Computed values

| Compound | Symmetry | Case | Method | Remark | Result | expt. |
|---|---|---|---|---|---|---|
| potassium samarium sulfide (KSmS2) | No. 166 | - | PBEsol | - | cell volume per atom 26.3 Å³ per atom | volume = 26.78 Å³/atom (293 K, diffraction) |
| TaNi | P4/mmm | neutral Ta vacancy, 32-atom cell | HSE06 | - | density of states within about 0.4 eV of the Fermi energy 0.719 states/eV per atom | - |
| PoHgSe2 | No. 12 | - | r2SCAN+D3(BJ) | - | effective mass of electrons 0.47 m_e | - |
| Na5HCl4 | I4/mmm | (100) surface, 7.8 Å film | r2SCAN | - | surface energy γ 0.36 J/m2 | - |
| Sc4AuSeS2 | No. 10 | neutral V_{Sc} defect (next to 1 Au, 3 S and 2 Se), 32-atom cell | r2SCAN+SOC | - | density of states within about 0.4 eV of the Fermi energy 0.525 states/eV per atom | - |
| Cd5Zn2STe6 | P1 | neutral S interstitial, 28-atom cell | AM05 | - | theoretical largest Eg near the Fermi energy 0.591 eV; theoretical electronic gap between occupied and empty levels 0.591 eV | - |
| Mn3Co2Pt3Ni4 intermetallic | No. 99 | Ag_{Ni} defect (next to 4 Mn, 4 Ni and 4 Pt), 12.5% Ag | PBEsol+DMFT | - | largest local d moment surviving at long times in the paramagnet 3.791 μ_B; maximum equal-time d-shell moment 3.908 μ_B | - |
| CaAuAgIn | F-43m | (110) surface, 9.8 Å film | r2SCAN+rVV10 | doubtful | density of states within about 0.2 eV of the Fermi energy 0.492 states/eV per atom | - |
| damiaoite (PtIn2) | - | - | SCAN | - | density of states within about 0.4 eV of the Fermi energy 0.414 states/eV per atom | - |
| mercury lead telluride (HgPb3Te4) | No. 221 | - | MS2 | - | formation energy from the elements -0.26 eV atom⁻¹ | - |
| GaSF | No. 160 | freestanding sheet, 3 layers | rVV10 | doubtful | workfunction 3.44 eV | - |
| Y8CP3S4 | No. 166 | Lu_{Y} defect (next to 1 C, 2 P and 3 S), 1 in 16 | HSE06 | - | density of states within about 0.4 eV of the Fermi energy 0.233 states/eV per atom | - |
| HfTi4C5 | I4/mmm | (110) surface, 4.4 Å film | r2SCAN+rVV10 | - | surface energy γ 2.11 J/m2 | - |
| Sc2RuNi | Fm-3m | - | HISS | - | density of states within about 0.2 eV of the Fermi energy 0.265 states/eV per atom; ⟨vF⟩ 5.626 10⁵ m/s | - |
| plumbic oxide(100) slab | No. 62 | 12.2 Å film | HSE06 | - | theoretical bandgap 0.66 eV | bulk PbO2 (β, P42/mnm): optical gap = 1.7 eV |
| copper monoxide | No. 131 | Sn_{Cu} defect, 1 in 16 | r2SCAN+rVV10 | - | density of states within about 0.4 eV of the Fermi energy 0.567 states/eV per atom | - |
| Ti4Zn intermetallic | No. 139 | neutral Ti_{Zn} defect, 25-atom cell, Ti-rich | HSE06 | doubtful: it includes the strain energy of another functional's geometry | E_form 1.04 eV | - |
| Hf5TaRu6 | Immm | - | r2SCAN | - | density of states within about 0.4 eV of the Fermi energy 0.424 states/eV per atom | - |
| BaNiCu2 | R-3m | (11-20) surface, 6.2 Å film | HISS | - | theoretical bandgap 0.00 eV | - |
| VMnRuZn intermetallic | No. 216 | (110)-oriented surface, 8.3 Å film | PBEsol | doubtful | density of states within about 0.2 eV of the Fermi energy 0.827 states/eV per atom; spin polarisation near the Fermi level -25.37 %; max. atomic spin moment ms 3.425 μ_B | - |
| Zr4S7Se | - | I substituting for S (site 3 of 3) in a sheet, 1 in 21 | HLE17 | doubtful | workfunction 6.32 eV | - |
| Ti4VPd3 intermetallic | No. 123 | - | LDA | - | density of states within about 0.2 eV of the Fermi energy 1.130 states/eV per atom | - |
| Ru2CuZn9 intermetallic | No. 123 | neutral Cu_{Zn} defect (site 3 of 4), 48-atom cell, from the pure elements | PET-MAD-S 1.6 (machine-learned potential) | - | E_form 0.15 eV | - |
| Pt4SSe5Te2 | P3m1 | As substituting for Se (site 1 of 5), 1 in 15 | r2SCAN+SOC | doubtful: it includes the strain energy of another functional's geometry | ΔE_sub 0.14 eV | - |